{"compound": "W2Co2CuAl3", "space_group": "Pmmm", "method": "PBE", "lattice constant a [angstrom]": 3.640, "b-axis lattice constant [angstrom]": 4.002, "unit-cell edge length c [angstrom]": 7.390, "mass per unit volume [g/cc]": 9.718, "mean nearest-neighbor separation [angstrom]": 2.573, "shortest W nearest-neighbour distance [angstrom]": 2.564}
{"compound": "La3FeAl2O9", "space_group": "P4/mmm", "system": "at 4 GPa", "method": "PBEsol", "lattice constant a [angstrom]": 3.763, "unit-cell edge length c [angstrom]": 11.34, "mass per unit volume [g/cc]": 6.935, "mean nearest-neighbor separation [angstrom]": 2.034, "shortest Al nearest-neighbour distance [angstrom]": 1.869, "longest Al bond length in the first coordination shell [angstrom]": 1.881}
{"compound": "SrCaTi2O6", "space_group": "P4/mmm", "method": "PBEsol", "lattice constant a [angstrom]": 5.474, "unit-cell edge length c [angstrom]": 3.869, "mass per unit volume [g/cc]": 4.575, "mean nearest-neighbor separation [angstrom]": 2.094}
{"compound": "ordered Cd0.5Zn0.5WO4", "space_group": "P2", "system": "+2.4% uniaxial strain along [100]", "method": "PBEsol", "lattice constant a [angstrom]": 4.954, "b-axis lattice constant [angstrom]": 5.786, "unit-cell edge length c [angstrom]": 4.971, "mass per unit volume [g/cc]": 7.851, "mean nearest-neighbor separation [angstrom]": 1.898, "shortest Zn nearest-neighbour distance [angstrom]": 2.061}
{"compound": "ordered Mg0.5Cd0.25Zn0.25Se", "space_group": "P4/mmm", "system": "-0.75% biaxial strain in the (110) plane", "method": "r2SCAN", "lattice constant a [angstrom]": 5.496, "unit-cell edge length c [angstrom]": 5.469, "mass per unit volume [g/cc]": 5.452, "mean nearest-neighbor separation [angstrom]": 2.734, "shortest Se nearest-neighbour distance [angstrom]": 2.734, "longest Se bond length in the first coordination shell [angstrom]": 2.748}
{"compound": "SrZnO2", "space_group": "Pnma", "expt.": "a = 5.84, b = 3.35, c = 11.37 Å (diffraction, on the paper's own axes)", "method": "PBEsol", "lattice constant a [angstrom]": 5.807, "b-axis lattice constant [angstrom]": 3.326, "unit-cell edge length c [angstrom]": 11.28, "mass per unit volume [g/cc]": 5.641, "mean nearest-neighbor separation [angstrom]": 2.108}
{"compound": "Co2Ni3Al5", "space_group": "Cmmm", "method": "PBEsol", "lattice constant a [angstrom]": 4.041, "b-axis lattice constant [angstrom]": 20.23, "unit-cell edge length c [angstrom]": 2.823, "mass per unit volume [g/cc]": 6.171, "mean nearest-neighbor separation [angstrom]": 2.454}
{"compound": "ReMnPt4Ga2", "space_group": "R-3m", "method": "PBEsol", "lattice constant a [angstrom]": 4.314, "unit-cell edge length c [angstrom]": 21.93, "mass per unit volume [g/cc]": 16.37, "mean nearest-neighbor separation [angstrom]": 2.586}
{"compound": "In4AsSb3", "space_group": "P3m1", "method": "PBEsol", "lattice constant a [angstrom]": 4.525, "unit-cell edge length c [angstrom]": 14.89, "mass per unit volume [g/cc]": 5.659, "mean nearest-neighbor separation [angstrom]": 2.750}
{"compound": "CoPdSi2", "space_group": "P2_1", "system": "-2.4% uniaxial strain along [100]", "method": "PBEsol", "lattice constant a [angstrom]": 4.490, "b-axis lattice constant [angstrom]": 4.652, "unit-cell edge length c [angstrom]": 4.671, "mass per unit volume [g/cc]": 7.545, "mean nearest-neighbor separation [angstrom]": 2.378, "shortest Co nearest-neighbour distance [angstrom]": 2.349}
{"compound": "FeB-type HfSi", "space_group": "Pnma", "system": "-2% uniaxial strain along [100]", "expt.": "HfSi (Pnma): a = 6.889, b = 3.772, c = 5.223 Å (diffraction, on the paper's own axes); unstrained HfSi (FeB type, Pnma): density = 10.27 g/cm³", "method": "r2SCAN", "lattice constant a [angstrom]": 6.725, "b-axis lattice constant [angstrom]": 3.803, "unit-cell edge length c [angstrom]": 5.238, "mass per unit volume [g/cc]": 10.24, "mean nearest-neighbor separation [angstrom]": 2.574, "shortest Hf nearest-neighbour distance [angstrom]": 2.690}
{"compound": "Na2MnGeO4", "space_group": "Pc", "method": "PBE+U", "lattice constant a [angstrom]": 5.512, "b-axis lattice constant [angstrom]": 5.854, "unit-cell edge length c [angstrom]": 9.050, "conventional unit-cell parameter β [degrees]": 127.4}